Computed values

1. orthorhombic Ni7Pt2Fe2Mn [Pmmm, No. 47]: DFT (PBE) lattice parameter a 3.647 Å, lattice parameter b 3.663 Å, cell parameter along the c axis 10.89 Å, D_calc 11.04 g/cm3, average distance from each atom to its closest neighbor 2.541 Å, d_min(Ni–first shell) 2.499 Å
2. FeNiO2 [R-3m]: DFT (PBE) lattice parameter a 2.982 Å, cell parameter along the c axis 14.78 Å, D_calc 6.411 g/cm3, average distance from each atom to its closest neighbor 2.116 Å
3. monoclinic CrTi3CN3 [Cm, No. 8], -3% strain applied along the [001] axis: r2SCAN meta-GGA lattice parameter a 9.959 Å, lattice parameter b 3.022 Å, cell parameter along the c axis 5.014 Å, D_calc 5.572 g/cm3, average distance from each atom to its closest neighbor 2.059 Å, d_min(Ti–first shell) 2.039 Å
4. monoclinic YLa3O6 [Pm, No. 6], ε_biax = -0.5% in the (001) plane: r2SCAN meta-GGA lattice parameter a 6.016 Å, lattice parameter b 3.859 Å, cell parameter along the c axis 6.734 Å, D_calc 6.392 g/cm3, average distance from each atom to its closest neighbor 2.348 Å, d_min(Y–first shell) 2.241 Å
5. monoclinic ordered Zr0.125Ti0.875N [C2/m, No. 12], ε_biax = +0.5% in the (001) plane: DFT (PBEsol) lattice parameter a 10.48 Å, lattice parameter b 6.059 Å, cell parameter along the c axis 5.188 Å, D_calc 5.762 g/cm3, average distance from each atom to its closest neighbor 2.094 Å, d_min(Zr–first shell) 2.188 Å
6. cubic MnBe3 [Pm-3m, No. 221]: DFT (PBEsol) lattice parameter a 3.225 Å, D_calc 4.057 g/cm3, average distance from each atom to its closest neighbor 2.281 Å
7. hexagonal La2O2S: DFT (PBEsol) lattice parameter a 4.016 Å, cell parameter along the c axis 6.871 Å, D_calc 5.916 g/cm3, average distance from each atom to its closest neighbor 2.520 Å, d_min(La–first shell) 2.397 Å, longest La–neighbour distance in the first coordination sphere 2.403 Å; vs experimental value: a = 4.052, c = 6.941 Å (Ce2O2S type), density 5.77 g/cm³
8. ScIn7N8 [C2/m], -3% uniaxial strain along [001]: DFT (PBE) lattice parameter a 21.81 Å, lattice parameter b 3.351 Å, cell parameter along the c axis 5.566 Å, D_calc 7.867 g/cm3, average distance from each atom to its closest neighbor 2.290 Å, d_min(N–first shell) 2.273 Å
9. WPO5 [Pnma]: DFT (PBEsol) lattice parameter a 11.23 Å, lattice parameter b 5.324 Å, cell parameter along the c axis 6.642 Å, D_calc 4.933 g/cm3, average distance from each atom to its closest neighbor 1.624 Å; vs experimental value: a = 11.188, b = 5.228, c = 6.558 Å (single crystal, single-crystal X-ray diffraction at room temperature, on the paper's own axes)
10. tetragonal perovskite HfSrO3, ε_biax = +3% in the (001) plane: DFT (PBE) lattice parameter a 5.952 Å, cell parameter along the c axis 8.213 Å, D_calc 7.170 g/cm3, average distance from each atom to its closest neighbor 2.214 Å, d_min(O–first shell) 2.053 Å, longest O–neighbour distance in the first coordination sphere 2.135 Å; vs experimental value: unstrained HfSrO3 (perovskite): density 7.74 g/cm³ (from unit-cell volume)
11. Mg2Zn2S3Se [P3m1], +0.8% biaxial strain in the (0001) plane: DFT (PBEsol) lattice parameter a 3.975 Å, cell parameter along the c axis 12.78 Å, D_calc 3.365 g/cm3, average distance from each atom to its closest neighbor 2.395 Å, d_min(S–first shell) 2.323 Å, longest S–neighbour distance in the first coordination sphere 2.458 Å
12. HgZn3S4 [P3m1]: r2SCAN meta-GGA lattice parameter a 3.881 Å, cell parameter along the c axis 25.80 Å, D_calc 5.179 g/cm3, average distance from each atom to its closest neighbor 2.353 Å, d_min(Zn–first shell) 2.312 Å, longest Zn–neighbour distance in the first coordination sphere 2.366 Å
13. tetragonal Cu2Ca3O4Cl2 [I4/mmm, No. 139], ε_biax = +0.5% in the (001) plane: DFT (PBE) lattice parameter a 3.899 Å, cell parameter along the c axis 21.75 Å, D_calc 3.840 g/cm3, average distance from each atom to its closest neighbor 2.261 Å, d_min(O–first shell) 1.951 Å, longest O–neighbour distance in the first coordination sphere 1.951 Å; vs experimental value: unstrained Cu2Ca3O4Cl2 (I4/mmm): a = 3.863 Å (powder)
14. 2H-Si0.5Ge0.5: DFT (PBE) lattice parameter a 3.941 Å, cell parameter along the c axis 6.505 Å, D_calc 3.822 g/cm3, average distance from each atom to its closest neighbor 2.418 Å, d_min(Si–first shell) 2.418 Å, longest Si–neighbour distance in the first coordination sphere 2.435 Å
15. hexagonal Al2CuAg [P-6m2, No. 187], ε_biax = -1.5% in the (0001) plane: DFT (PBEsol) lattice parameter a 2.807 Å, cell parameter along the c axis 8.463 Å, D_calc 6.481 g/cm3, average distance from each atom to its closest neighbor 2.609 Å, d_min(Ag–first shell) 2.781 Å, longest Ag–neighbour distance in the first coordination sphere 2.807 Å
16. trigonal ordered WSe0.5Te1.5 [P3m1, No. 156], ε_biax = -2.4% in the (0001) plane: rev-vdW-DF2 lattice parameter a 3.402 Å, cell parameter along the c axis 14.04 Å, D_calc 9.790 g/cm3, average distance from each atom to its closest neighbor 2.668 Å, d_min(Se–first shell) 2.555 Å, longest Se–neighbour distance in the first coordination sphere 2.555 Å
17. trigonal Hg4S2SeTe [P3m1, No. 156], P3m1 ordered phase, 20% dissimilar pairs: DFT (PBE) lattice parameter a 4.403 Å, cell parameter along the c axis 14.46 Å, D_calc 7.340 g/cm3, average distance from each atom to its closest neighbor 2.657 Å
18. trigonal MoTiS3Se [P3m1, No. 156]: rev-vdW-DF2 lattice parameter a 3.274 Å, cell parameter along the c axis 24.59 Å, D_calc 4.642 g/cm3, average distance from each atom to its closest neighbor 2.441 Å
19. monoclinic Ga8MgNa [C2/m, No. 12]: DFT (PBEsol) (remark: doubtful) lattice parameter a 11.93 Å
20. monoclinic B4AsSb3 [Cm, No. 8], at a pressure of 0.5 GPa: r2SCAN meta-GGA lattice parameter a 12.03 Å, lattice parameter b 3.632 Å, cell parameter along the c axis 6.295 Å, D_calc 5.925 g/cm3, average distance from each atom to its closest neighbor 2.170 Å, avg. NN distance at the B site (4 neighbors) 2.226 Å
21. rhombohedral HAsTe3 [R-3, No. 148]: DFT (PBEsol) lattice parameter a 7.128 Å, cell parameter along the c axis 15.49 Å, D_calc 6.704 g/cm3, average distance from each atom to its closest neighbor 2.363 Å
22. rhombohedral Nb2Ti3N5 [R-3m, No. 166], at a pressure of 6 GPa: DFT-LDA lattice parameter a 2.973 Å, cell parameter along the c axis 36.99 Å, D_calc 7.027 g/cm3, average distance from each atom to its closest neighbor 2.096 Å, d_min(N–first shell) 2.073 Å, longest N–neighbour distance in the first coordination sphere 2.166 Å
23. trigonal ordered Na0.75Li0.25S [P-3m1, No. 164]: DFT (PBEsol) lattice parameter a 4.375 Å, cell parameter along the c axis 9.771 Å, D_calc 2.093 g/cm3, average distance from each atom to its closest neighbor 2.488 Å, d_min(Na–first shell) 2.747 Å, longest Na–neighbour distance in the first coordination sphere 2.918 Å
24. half-Heusler SnAuSc: DFT (PBE) lattice parameter a 6.512 Å, D_calc 8.673 g/cm3, average distance from each atom to its closest neighbor 2.820 Å, d_min(Sn–first shell) 2.820 Å, longest Sn–neighbour distance in the first coordination sphere 2.820 Å; vs experimental value: a = 6.419 Å (X-ray diffraction)